{"compound": "cubic SrTiO3", "space_group": "Pm-3m", "system": "+1.6% biaxial strain in the (001) plane", "method": "GW (G0W0@PBE)", "calculated smallest direct gap [eV]": 3.443, "experiment": "unstrained SrTiO3 (perovskite, Pm-3m): smallest direct gap 3.75 eV (ellipsometry)"}